Calculated properties

At the r²SCAN+D3(BJ)-ATM+SOC level, gallium(III) telluride [I4$_1$md, No. 109] (remark: doubtful: it includes the strain energy of another functional's geometry) shows a formation enthalpy of -0.35 eV per atom. When Ga2Te3 (F-43m) is measured, the formation enthalpy is -199 kJ/mol (298 K, calorimetry).
At the LDA level, PdPt$_2$Pb$_2$ [R$\bar{3}$m, No. 166] (remark: doubtful: it includes the strain energy of another functional's geometry) shows a formation enthalpy of -0.11 eV per atom.
According to MS-B86bl, HfTaZnGa [I$\bar{4}$m2, No. 119] has a formation enthalpy of -0.23 eV per atom.
At the r2SCAN level, Cu$_3$BiSe$_4$ [P$\bar{4}$3m, No. 215] shows a formation enthalpy of -0.22 eV per atom.
At the WC level, ReRuRhGe [F-43m] (remark: doubtful: it includes the strain energy of another functional's geometry) shows a formation enthalpy of 0.32 eV per atom.
According to LDA, Ba$_2$ScAgO$_4$ [P4/mmm, No. 123] has a formation enthalpy of -2.79 eV per atom.
According to PBEsol, Hg2SiS4 [I-42m] has a formation enthalpy of -0.42 eV per atom.
At the PBEsol level, TiTaNb$_2$N$_4$ [P4mm, No. 99] shows a formation enthalpy of -1.34 eV per atom.
According to PBEsol, Hg$_4$SnGe$_3$S$_4$ [P3m1, No. 156] has a formation enthalpy of -0.14 eV per atom.
According to BLYP, WTiN [C2/m, No. 12] (remark: doubtful: it includes the strain energy of another functional's geometry) has a formation enthalpy of -0.62 eV per atom.
According to r²SCAN+rVV10+SOC, Au3Pd [Pmm2] has a formation enthalpy of -0.07 eV per atom. As measured, Au3Pd (alloy, Fm-3m) has a formation enthalpy of -32 kJ/mol (298 K, direct reaction calorimetry).
According to LDA, KAlTe$_2$ [I4/mcm, No. 140] has a formation enthalpy of -0.84 eV per atom.
At the PBEsol level, VW$_2$NbSi$_8$ [P4/mmm, No. 123] shows a formation enthalpy of -0.50 eV per atom.
According to LDA, iridium monosilicide [P4/nmm, No. 129] has a formation enthalpy of -0.50 eV per atom. Experiment gives IrSi (Pnma) a formation enthalpy of -134 kJ/mol (298 K).
At the r²SCAN+rVV10 level, Pb$_4$SbSe$_2$Br [I4/mmm, No. 139] (remark: doubtful: it includes the strain energy of another functional's geometry) shows a formation enthalpy of -0.53 eV per atom.
At the PBEsol level, YPb2NbO6 [C2/m] shows a formation enthalpy of -2.35 eV per atom.
According to r²SCAN+SOC, Ga$_3$InNAs$_3$ [Pmm2, No. 25] has a formation enthalpy of -0.22 eV per atom.
According to PBEsol, Sc$_3$Al [Pm$\bar{3}$m, No. 221] has a formation enthalpy of -0.26 eV per atom.
According to HSE06+D3(BJ), Hf$_2$ZrPbSe$_8$ [P3m1, No. 156] has a formation enthalpy of -1.15 eV per atom.
At the LDA level, Sc$_2$S$_2$Se [Immm, No. 71] shows a formation enthalpy of -1.96 eV per atom.
At the PBEsol level, LaZn$_4$Pd [F$\bar{4}$3m, No. 216] shows a formation enthalpy of -0.32 eV per atom.
According to PET-OMAD-S (machine-learned potential), Ga$_2$AlInN$_2$As$_2$ [Pm, No. 6] has a formation enthalpy of -0.34 eV per atom.
At the HSE06 level, MgZr$_2$C [R$\bar{3}$m, No. 166] shows a formation enthalpy of -0.60 eV per atom.
According to HSE06, Pb$_3$SrTa$_2$O$_9$ [P6$_3$/m, No. 176] has a formation enthalpy of -2.21 eV per atom.
At the PBEsol level, CsKLiBi [R3m, No. 160] shows a formation enthalpy of -0.39 eV per atom.
According to HSE06, CdAl$_2$SeTe$_3$ [P1, No. 1] has a formation enthalpy of -0.69 eV per atom.
At the HSE06 level, RbKTl$_2$Cl$_4$ [P2/m, No. 10] shows a formation enthalpy of -1.57 eV per atom.
According to PBEsol, MgScPt2Ga2 [P-3m1] has a formation enthalpy of -0.88 eV per atom.
At the MS2 level, YCu$_4$Al [F$\bar{4}$3m, No. 216] (remark: doubtful: it includes the strain energy of another functional's geometry) shows a formation enthalpy of -0.30 eV per atom.
At the LDA level, AuBO2 [C2/c] (remark: doubtful: it includes the strain energy of another functional's geometry) shows a formation enthalpy of -1.51 eV per atom.
According to PET-OMAD-S (machine-learned potential), In$_4$PAs$_2$Sb [R3m, No. 160] has a formation enthalpy of -0.14 eV per atom.
According to AM05, Ti$_2$NiAg [P4/mmm, No. 123] (remark: doubtful: it includes the strain energy of another functional's geometry) has a formation enthalpy of -0.15 eV per atom.